Computed values

Compound, Symmetry, System, Theory, Remark, Result, measured
CdMnTe2, Cmmm, -2% equibiaxial strain in (100), DFT (PBEsol), -, largest on-site spin moment 4.399 μ_B, -
titanium disilicide, Fm-3m, -, DFT (PBE), -, mean atomic volume 17.5 Å^3/atom, TiSi2 (Fddd): volume 14.14 Å³/atom (diffraction)
TiWCN, R3m, -, PET-MAD-S 1.6 (machine-learned potential), -, bulk modulus B 262 GPa, -
SnSi2GeO8, P1, -, vdW-DF-C09, doubtful, hole conductivity effective mass (directional harmonic mean) 3.123 m_0, -